| Crystal | Symmetry | Case | Theory | Remark | Theoretical VBM–CBM gap [eV] | expt. |
|---|---|---|---|---|---|---|
| Ca2WO5 | C2 | - | hybrid DFT (HSE06) | - | 4.59 | - |
| potassium zirconium telluride KZrTe2 | - | (11-20) thin film, ~8 Å thick, indexed on the ordered crystal's axes, outermost K replaced by Cs | hybrid DFT (HSE06) | - | 0.00 | - |
| Ba4PbAt4 | C2/m, #12 | - | N12-SX | - | 0.76 | - |
| (101) intermetallic Ti3RhPt2 surface | P4/mmm, #123 | film thickness 10.9 Å | DFT (PBEsol) | - | 0.00 | - |
| (110) copper antimony disulphide surface | C2/c, #15 | film thickness 14.7 Å | hybrid DFT (HSE06) | - | 0.80 | CuSbS2 (Pnma): optical gap 1.4 eV (taken as an indirect edge, at an unstated temperature, by diffuse reflectance, on a powder) |
| IrPd2Zn5 | I4/mmm | (100) surface, 9.7 Å film | SCAN+rVV10 | - | 0.00 | - |
| Ta2NbSe12I | P-421c, #114 | - | HISS | doubtful: the cells may differ in a second way, such as a distortion that only some of them made, so their differences needn't come from the stated change | 1.07 | - |
| strontium lanthanum oxide SrLaO4 | Cm, #8 | - | BLYP | - | 0.00 | - |